In the lab, CdTe (F-43m) shows an electron affinity of 4.28 eV. At the LDA level, a (11-20)-oriented wurtzite cadmium telluride surface (11.5 Å thin film) shows an electron affinity of 3.96 eV.

At the r2SCAN level, In on the Sn site (In_Sn) in Ca2SnGe (Amm2) (with 25% indium) shows a lattice constant a of 4.217 Å, a lattice constant b of 4.700 Å, a lattice constant c of 11.18 Å, a mean distance from the doped site to its 2 nearest neighbours of 2.759 Å and a change in volume per atom of 0.356 %.

At the PBEsol level, the (010) surface of TiSi (Cmmm) (8.2 Å film) shows a surface energy of 1.39 J/m2.

According to PET-MAD-S 1.6 (machine-learned potential), a (110)-oriented niobium phosphide surface (I41md) (5.8 Å thin film) has a surface energy of 2.19 J/m2.

At the r2SCAN level, a (001)-oriented diamond cubic silicon surface (Fd-3m) (hydrogen-terminated film, 8.2 Å thick) shows an electron affinity of 3.59 eV.

At the PBEsol level, a (001)-oriented γ-nickel surface (6.9 Å thin film) shows a density of states within about 0.2 eV of the Fermi level of 1.779 states/eV per atom, a spin polarisation near the Fermi level of -82.74 % and a largest spin moment on one atom of 0.763 μB.

At the r2SCAN level, Sb on the Si site (Sb_Si) (site 5 of 5) in Mo2Pt4NiSi5 (Pm) (substituted fraction x = 1/10) shows a density of states within about 0.4 eV of the Fermi level of 0.418 states/eV per atom.

When CdS (P63mc) is measured, the ionisation energy is 7.21 eV. At the HSE06 level, a (001)-oriented rock salt cadmium sulphide surface (Fm-3m) (8.1 Å thin film) shows an ionization energy of 5.55 eV.

According to PBEsol, a (11-20)-oriented dibarium nitride surface (R-3m) (11.8 Å thin film) has a work function of 2.17 eV.

At the SCAN level, RuOs3GeSn3 (P1) (remark: doubtful: it includes the strain energy of another functional's geometry) shows an energy of mixing from Ru4GeSn3 and Os4GeSn3 in the R3 structure of -8.672 meV/atom.

According to PBEsol, a (11-20)-oriented LuYPCl surface (R3m) (7.8 Å thin film) has a work function of 3.08 eV.

According to PBE, the (11-20) surface of AgScS2 (R3m) (7.5 Å film) has an electron affinity of 3.99 eV.